r2SCAN run on stannite Cu2BeSnS4 finished: cell volume per atom = 18 Å³ per atom
r2SCAN run on NpCoC in P42/mmc finished: cell volume per atom = 16 Å³ per atom
r2SCAN run on MgZnGeSeBrCl3 in P3m1 finished: energy relative to competing phases = 44 meV/atom
r2SCAN+U run on orthorhombic LuFeO3 finished: heat of formation = -2.8 eV/atom
G₀W₀@r2SCAN run on BeB2C2 in #164 finished: smallest vertical quasi-particle gap at the G₀W₀ level with an r²SCAN reference = 2.56 eV, ΔEg (direct minus fundamental, G0W0 from r²SCAN) = 0.30 eV
r2SCAN run on Th-Au-Tl-Al compound ThAu2TlAl in #129 finished: cell volume per atom = 22 Å³ per atom
r2SCAN+D4 run on Mo2Si2Te7 in #149 finished: ρ_calc = 5.53 g/cm^3, energy relative to competing phases = 38 meV/atom
r2SCAN run on barium iridium oxide Ba3IrO6 in #14 finished: heat of formation = -2.2 eV/atom
r2SCAN+rVV10 run on gold scandium selenide AuScSe2 in #166 finished: computed minimum direct energy gap = 1.57 eV
r2SCAN+U run on wurtzite MnO(0001) slab (remark: may be polar) finished: surface energy per unit area = 1.4 J m-2
r2SCAN run on lanthanum silver oxide LaAgO2 in #166, (01-12) face (remark: on (01−12), next to Ag and O) finished: r2SCAN activation energy for H2 dissociation from the gas phase = 0.97 eV, kinetic barrier to dissociation of surface-bound H2 with the r2SCAN meta-GGA = 1.05 eV, TS energy for H2 bond scission calculated with the r2SCAN meta-GGA = 0.97 eV, r2SCAN energy of H2 fragments coadsorbed on neighboring sites = -0.08 eV
r2SCAN run on Sr4Ga2HfWO12(110) slab in #83 finished: surface energy per unit area = 1.3 J m-2
r2SCAN+U+rVV10 run on silver cobalt manganese oxide Ag3Co3MnO8 in #10 finished: energy barrier for interlayer sliding = 2.11 meV Å⁻²
r2SCAN run on cerium bismuth oxide Ce7BiO16 in #225 finished: ρ_calc = 7.45 g/cm^3, energy relative to competing phases = 41 meV/atom, E_coh = 6.50 eV/atom, electronic DOS g(EF) = 0.32 per eV per atom
r2SCAN run on NaCaLa4Pt6As6 in #148 finished: heat of formation = -1.3 eV/atom
r2SCAN run on rubidium copper oxide RbCu6O8 in #47 finished: cell volume per atom = 14 Å³ per atom
r2SCAN run on Ra2GeO4 in Cmce finished: heat of formation = -2.6 eV/atom
DD-RSH-CAM with spin-orbit coupling run on barium titanium oxide Ba2TiO4 in #14 finished: computed DD-RSH-CAM minimum direct gap minus fundamental gap = 0.13 eV
r2SCAN run on potassium sodium ruthenium oxide K3NaRu2O8 in #15, (010) face finished: IP = 4.6 eV
r2SCAN run on Pd-Ag-Au-In compound Pd5AgAu3In in #12, (221) face finished: surface energy per unit area = 1.1 J m-2
G₀W₀@r2SCAN (with r2SCAN's spin-orbit coupling added) run on Cd3SiO5 in #160 finished: computed direct QP gap (G₀W₀+SOC) = 2.09 eV, computed difference between the direct and fundamental band gaps (G0W0+SOC) = 0.23 eV
the study of a defect (r2SCAN, against HSE06's band edges) run on ZnAl2O4 spinel, fluorine interstitial (F_i) finished: defect formation enthalpy at mid-gap EF under the growth conditions most favourable to the defect = 4.17 eV, E_f(F_i) at EF = E_VBM + Eg/2 with μ_F at its elemental value = 1.29 eV
r2SCAN run on barium indium tantalum oxide Ba2In2Ta2O9 in #164 finished: net magnetization = 0.0 μ_B/atom
r2SCAN run on scandium zirconium nitride Sc3Zr4N8 in #12, (221) face finished: surface energy per unit area = 1.3 J m-2
r2SCAN run on silver zinc oxide AgZn23O24 in #12, (20-1) face finished: surface energy per unit area = 0.9 J m-2
r2SCAN run on nickel germanide NiGe2 in #127 finished: heat of formation = -0.1 eV/atom
r2SCAN run on CaGa2SiO6 in #14 finished: net magnetization = 0.0 μ_B/atom
r2SCAN run on Ti-Ru-Ga compound TiRu4Ga5 in #164 finished: cell volume per atom = 16 Å³ per atom
HSE06 run on B3C26N3 in #160 finished: computed band-gap energy = 0.6 eV
r2SCAN run on Ni-Pt-Al compound NiPt3Al6 in #156, (10-10) face, no spin finished: surface energy per unit area = 1.7 J m-2
r2SCAN+rVV10 run on orthorhombic SiS2 in #72 finished: cell volume per atom = 24 Å³ per atom; vs measured: volume = 24.96 Å³/atom (diffraction)
DD-RSH-CAM with spin-orbit coupling run on KSn2I4Br in #63 finished: computed DD-RSH-CAM minimum direct gap minus fundamental gap = 0.00 eV